First-principles data

Boltzmann equation in PET-MAD, on a structure that the potential relaxed and DFT didn't gives KCuO2 in No. 63 (temperature: 300) an average lattice thermal conductivity at room temperature from the Boltzmann transport equation with a machine-learned potential of 3.90 W/(m·K), a highest principal lattice thermal conductivity at room temperature from the Peierls–Boltzmann equation with a machine-learned force field of 9.25 W/(m·K), a Boltzmann-transport lattice thermal conductivity κ_l along the poorest-conducting direction at room temperature from a machine-learned force field of 0.98 W/(m·K), a lattice thermal conductivity anisotropy ratio κ_max/κ_min at room temperature (BTE, machine-learned potential) of 9.45, a Tr(κ_L)/3 of the isotope-pure crystal at room temperature from the phonon Boltzmann equation with an ML interatomic potential of 3.96 W/(m·K) and a phonon ⟨Γ/ω⟩ at room temperature (MLIP, BTE) of 4.6 %. DFT-r2SCAN predicts that CuHgSI in No. 33 has a CBM effective mass of 0.25 mₑ. DFT-r2SCAN predicts that KHoTi2O6 in No. 57 has an ε_inf of 5.31, a frequency of the lowest-lying optic mode at the zone centre of 65 cm-1, a frequency of the highest optical mode at the Γ point (LO–TO splitting included) of 842 cm-1 and an average frequency ω_avg of the polar lattice vibrations of 154 cm-1. DFT-r2SCAN predicts that PdAu3 in I4/mmm has a cell volume per atom of 16.8 Å³/atom. r2SCAN+rVV10 predicts that monoclinic NaSbS2 has a hole effective mass in the heaviest direction of 0.84 mₑ, a splitting between the top two valence bands at the VBM of 0.90 eV, a minimum energy separation to the next conduction band for states near the CBM of 0.00 eV, a smallest energy separation to the next band among states near the valence band maximum of 0.82 eV and an average effective mass of the heavier carrier of 0.38 mₑ. DFT-r2SCAN predicts that C14 SrMg2 in P63/mmc has a hyperbolic bandwidth of 0.00 eV, a CIELAB chroma C*_ab of 9, a CIELAB lightness of 87, an a* of 8, a colour coordinate b* of 4 and a lowest of the three principal plasma energies of 3.45 eV. DFT-r2SCAN predicts that Li11O4(PO4) in P2 has a net spin moment of 0.00 μ_B/atom. PBEsol, quasi-harmonic to first order gives LaHoZn2 in No. 225 a mean linear thermal expansivity at room temperature calculated with the PBEsol functional of 12.3 ppm/°C, an average α_L (PBEsol, 300–1000 K) of 12.8 ppm/°C and an average Grüneisen parameter at room temperature (PBEsol) of 1.20. a learned potential, which relaxed it where DFT didn't predicts that AgTe3I in No. 146 has a MLIP equilibrium volume V_0 of 41.26 Å³/atom, a formation energy from geometry optimization with a machine learning interatomic potential alone of 0.065 eV/atom and an energy relative to competing phases after MLIP-only relaxation of 192 meV/atom. r2SCAN+D4 gives YHSe in No. 187 a cell volume per atom of 16.5 Å³/atom. r2SCAN+rVV10 predicts that PbInI5 in No. 82 has a cell volume per atom of 42.9 Å³/atom. r2SCAN+rVV10 predicts that Rb4HgP2 in No. 166 has a calculated density of 3.66 g/cm^3, an energy above the lowest-energy combination of other phases of -60 meV/atom and an atomisation energy per atom of 2.05 eV/atom. HSE06 with spin-orbit coupling gives 3R-ZrCl2 a theoretical energy band gap of 1.36 eV. PBEsol, Reuss's bound at 300 K predicts that Ti3Mo2Si3N in P63/mcm has a PBEsol-calculated K_Reuss at room temperature of 204.3 GPa. Experimentally, ZrCl4 (P2/c) has a formation enthalpy of -980.5 kJ/mol, or -2.032 eV/atom (single crystal, 298 K). r2SCAN+D4 gives ZrCl4 in No. 65 a heat of formation of -2.09 eV/atom. DFT-r2SCAN predicts that Li5Pt6P6 in Im-3m has a cell volume per atom of 15.3 Å³/atom. r2SCAN+rVV10 gives Y3C4Br2 in No. 12 a cell volume per atom of 18.9 Å³/atom. DFT-HSE06 gives KSb(PO4)2 in No. 148 a theoretical smallest direct band-gap energy E_g,dir of 5.39 eV. DFT-r2SCAN gives Te6O11Cl2 in No. 4 a theoretical smallest direct band-gap energy E_g,dir of 3.45 eV and a theoretical energy gap including spin-orbit interaction of 3.27 eV. DFT-HSE06 predicts that LiN3 in No. 12 has a theoretical smallest direct band-gap energy E_g,dir of 5.51 eV. r2SCAN+D4 predicts that rhombohedral Sb2Se3 in R-3m has a net spin moment of 0.00 μ_B/atom. DFT-HSE06 predicts that Ag4PbSI4 in No. 156 has a theoretical energy band gap of 2.05 eV. DFT-r2SCAN gives Li2ZrN2 in No. 164 a static dielectric constant used in the polaron calculation of 36.1. DFT-r2SCAN gives InCl in No. 186 (remark: without LO-TO splitting) a highest phonon wavenumber at q = 0 (without LO–TO splitting) of 231 cm-1. DFT-r2SCAN gives K4SiO4 in No. 14 an ε_inf of 2.49, a min. optical phonon freq. of 40 cm-1, a frequency of the highest optical mode at the Γ point (LO–TO splitting included) of 919 cm-1 and a frequency of K vibrating in phase with its periodic images of 149 cm-1. DFT-r2SCAN gives YScO3 in No. 161 a theoretical Kane energy E_P of the lowest direct interband transition of 0.10 eV. r2SCAN, of the electrons alone, at long wavelengths gives LiTaN2 in No. 166 a refraction index of 2.920 and a birefringence of 1.061. DFT-r2SCAN predicts that Ac4As3Br in Pm-3m has an intrinsic resistivity at 300 K of 29.5 uOhm cm. DFT-r2SCAN predicts that Ge(SeO3)2 in P21/c has a net spin moment of 0.00 μ_B/atom. As measured, TaSe2 (P63/mmc) has a volume of 21.58 Å³/atom (diffraction). DFT-r2SCAN predicts that TaSe2 in No. 12 has a cell volume per atom of 23.2 Å³/atom. DFT-r2SCAN predicts that NaVO3 in No. 40 has a G of 13.9 GPa and a modulus of elasticity in tension of 34.8 GPa. DFT-r2SCAN predicts that CoAlO3 in R3c (remark: without LO-TO splitting) has a highest phonon wavenumber at q = 0 (without LO–TO splitting) of 733 cm-1.